In experiments on Y2Ti2O7 (Fd-3m), the formation enthalpy is -3870 kJ/mol (powder, 298.15 K, oxide melt solution calorimetry).
Q: What does HSE06 hybrid DFT give for pyrochlore Y₂Ti₂O₇ (Fd3̄m)?
A: The ΔE_f is -3.50 eV/atom.

In the lab, MnWO4 (P2/c) shows an electronic permittivity of 6.25 (monoclinic wolframite-type, single crystal, along c, 10 K, polarized infrared reflectivity).
Task: estimate the HSE06, on the structure from r2SCAN+U result for MnWO₄ (P2/c).
Answer: high-frequency dielectric constant (HSE06) 4.71

Task: estimate the HSE06 hybrid DFT result for Gd₂AsO₅ (P4/n) (remark: without scattering by spins).
Answer: phonon thermal conductivity along a at 300 K from the BTE with HSE06 force constants 3.84 W m-1 K-1, BTE-calculated LTC along the b axis at 300 K using HSE06 3.84 W m-1 K-1, component of the lattice thermal conductivity tensor along c at 300 K (DFT-HSE06, BTE) 4.54 W m-1 K-1, Tr(κ_L)/3 of the isotope-pure crystal at 300 K from the phonon Boltzmann equation with HSE06 4.10 W m-1 K-1 and largest eigenvalue of the κ_l tensor at 300 K (HSE06 + BTE) 4.54 W m-1 K-1

Task: estimate the r2SCAN meta-GGA result for Hf₆CO (P3̄1c).
Answer: Drude plasma frequency calculated with r2SCAN 1.77 eV, ρ(300 K) for 8 nm × 8 nm wire from r2SCAN 78.3 μΩ-cm, phonon-limited resistivity at 77 K from the Ziman formula (r2SCAN) 10.12 μΩ-cm, Drude relaxation time at 300 K 25.6 fs, phonon-limited (1/ρ)(dρ/dT) at T = 300 K from r2SCAN 0.371 % per K and resistivity ratio of the least conductive to the most conductive direction at the r2SCAN level 1.86

Q: What does HSE06 hybrid DFT give for ZnAlSbTe (R3m) (temperature: 300)?
A: The component of the lattice thermal conductivity tensor along c at 300 K (DFT-HSE06, BTE) is 14.28 W m-1 K-1.

Task: estimate the PBEsol, with HSE06's band energies result for delafossite AgAlO₂ (R3̄m).
Answer: electron weighted mobility μ_w (mobility × DOS mass^(3/2)) 70 cm²/Vs and electron mobility along the c axis of a tetragonal, trigonal or hexagonal crystal 240 cm²/Vs

Task: estimate the r2SCAN+rVV10 result for Li2HgBi (F-43m).
Answer: transport spin polarization (negative if minority spins dominate) 0.00 %, rms group velocity of electrons at the Fermi energy 5.54 10⁵ m/s, ω_p,min over all directions 4.65 eV, resistivity scaling figure of merit ρ_0 × λ 13.2 10⁻¹⁶ Ω m², ρ_0λ along the optimal transport axis 13.2 10⁻¹⁶ Ω m² and ρλ along the worst axis 13.2 10⁻¹⁶ Ω m²

Q: What does HSE06 hybrid DFT give for Sr₂BN₂Br (R3̄m)?
A: The net spin moment is 0.00 μ_B/atom.

Task: estimate the r2SCAN meta-GGA result for the (011) surface of Ni3RhSi4 (P21/m) (no spin).
Answer: workfunction 4.67 eV

Q: What does r2SCAN+U give for a 8H hexagonal perovskite Ba₂CrTaO₆(112̄2) slab?
A: The surface formation energy is 1.38 J/m^2.

Q: What does r2SCAN+rVV10 give for PrRu₂Ge₂ (I4/mmm)?
A: The plasma frequency maximized over polarization directions is 5.86 eV and the plasma frequency spread Δω_p (max − min) is 2.19 eV.

Q: What does r2SCAN+rVV10 give for LiSn₂Te₃ (Immm)?
A: The ω_p,mid/ω_p,max (principal values) is 0.76, the integrated solar absorptance A_sol of an optically flat surface is 49 %, the daylight transmittance at a film thickness of 10 nm is 19 %, the negative of the ratio of the real to the imaginary part of the permittivity at 1064 nm is 0.00, the reflectance (1064 nm) is 36 % and the 1064 nm reflectivity contrast between light polarizations is 6 points.

Q: What does r2SCANh give for BaB₂S₄ (Cc)?
A: The ΔE_f is -1.18 eV/atom.

Task: estimate the r2SCAN+U result for Sr₂BiVO₆ (Cmc2₁).
Answer: ρ 5.33 g cm⁻³ and signed distance to the hull of all other phases (positive above) -2 meV/atom

Q: What does G₀W₀@r2SCAN give for CaCuSn (Imm2)?
A: The hot-electron lifetime at 2 eV (G0W0) is 8.9 fs, the G0W0 electron inelastic scattering length at 2 eV is 3.05 nm, the G0W0 electron inelastic scattering length at 5 eV is 0.5 nm, the G0W0 quasiparticle lifetime of holes 2 eV below the Fermi level is 5.9 fs and the hot-hole inelastic mean free path λ_h at 2 eV from one-shot GW is 2.1 nm.

Task: estimate the r2SCAN meta-GGA result for an Er₂Pd₃Ga₅(1 5 1) slab (Cmc2₁).
Answer: surface formation energy 1.37 J/m^2